Simulation summary

Within HSE06@PBE, CaBe₂As₂ in P-3m1 (+2% uniaxial deformation along [0001], cell otherwise fixed) is found to have a calculated smallest direct gap of 2.025 eV.

Within rigid-ion Morse (force field), BaCaTi₂O₆ in P4/mmm (under uniaxial strain of +0.8% in the [110] direction) is found to have a volume of 12.2 Å³/atom.

GaAl5As6 in Pmm2 (-1.5% biaxial strain in the (001) plane) was studied in HSE06@PBE, where its calculated band gap equals 2.01 eV.

Within DFT (r2SCAN), PbCoBO₄ in Pnma is found to have a net magnetic moment of 0.00 μB/atom.

alpha-RuP4 in P21/c was studied in LAK, where its volume equals 16.0 Å³/atom. In the lab, RuP4 (P-1) shows a volume of 15.44 Å³/atom (diffraction).

Within DFT (PBEsol), NbSiC₂ in P6₃mc is found to have a density of states at the Fermi level of 0.412 states/eV per atom.

CoNiF₄ in Cmmm (shear strain of +1.2% between the [001] and [010] directions) was studied in PET-OMat-S (machine-learned potential), where its energy relative to the unstrained cell equals 0.229 meV/atom and its shear stress equals 0.507 GPa.

Within DFT (PBE), wurtzite CdTe in P63mc is found to have a calculated smallest direct gap of 0.787 eV. Experiment gives CdTe (P63mc) a band gap of 1.47 eV (film, UV-Vis absorption).